ordered Cd₀.₄Hg₀.₆S₀.₄Te₀.₆ in Imm2 by DFT (PBEsol) => energy of formation -0.14 eV per atom
ordered Sc₀.₆Al₀.₄N in I4̄m2 by DFT (r2SCAN) => energy of formation -1.72 eV per atom
SbGa₄NAs₄ in R3m by rMS-RPBEl (remark: doubtful: it includes the strain energy of another functional's geometry) => energy of formation -0.10 eV per atom
Co₆AgRu₂Al₆ in Fmmm by DFT (PBEsol) => energy of formation -0.35 eV per atom
TiAl3-type TaPd₃ by RPA@r²SCAN => energy of formation -0.52 eV per atom [experimental value: formation enthalpy = -144.4 kJ/mol, or -0.3742 eV/atom (direct synthesis calorimetry at 1473 K)]
Rb₃OsSe₄ in I4/mmm by DFT (PBEsol) => energy of formation -0.42 eV per atom
ZrAu₆Al in P4/mmm by r²SCAN+SOC => energy of formation -0.26 eV per atom
FeAs in I4₁md by rev-vdW-DF2 => energy of formation -0.02 eV per atom [experimental value: FeAs (westerveldite, Pnma): formation enthalpy = -43.51 kJ/mol, or -0.2255 eV/atom (298.15 K)]